Ba2CaWO6 (I4/m)
functional: r2SCAN
lattice constant a: 5.928 angstrom
unit cell dimension c: 8.440 angstrom
experimental value: a = 5.936, c = 8.393 Å (powder X-ray diffraction)

ScNi₂ (Fd3̄m)
functional: LDA
density of states within about 0.4 eV of the Fermi energy: 0.786 states/eV per atom

GeSi₂N₄ (Pm), O dopant on a N site (O_N) (site 4 of 8), on 1 of 16 sublattice sites
functional: PBEsol
energy of substitution: 0.77 eV

In₂AlP₂As (P3̄m1), neutral As vacancy (V_As), 24-atom supercell
functional: LDA
density of states within about 0.4 eV of the Fermi energy: 0.319 states/eV per atom

CdZn₄SSe₄ (Imm2), (100) face, 6.1 Å thick film
functional: HSE06@PBE
calculated bandgap energy: 2.75 eV

TiSiN₂O (Cc), (010) face, 8.7 Å thick film
functional: HSEsol
E_vac − E_CBM: 2.97 eV

NiAuSn₈ (C222), (010) face, 11.4 Å thick film
functional: r2SCAN
electron work function: 4.21 eV

LuYOsAg (F4̄3m), (110) face, 4.8 Å thick film
functional: PBEsol
electron work function: 3.29 eV

CsK₄ (C2/m), (010) face, 7.4 Å thick film
functional: LDA
electron work function: 2.43 eV

TiNiCu (I4mm), Pd dopant on a Ni site (Pd_Ni), on 1 of 9 sublattice sites
functional: LDA
density of states within about 0.4 eV of the Fermi energy: 0.510 states/eV per atom

CdHg2Te3 (P3m1), (11-20) surface, 4.6 Å film
functional: PBEsol
surface energy σ: 0.17 J m⁻²

W₄Se₇Te (P3m1), neutral W vacancy (V_W) (site 2 of 4), 36-atom host supercell, chemical potentials taken from the elemental phases
functional: PET-OMat-S+D3(BJ) (machine-learned potential)
ΔE_f: 4.27 eV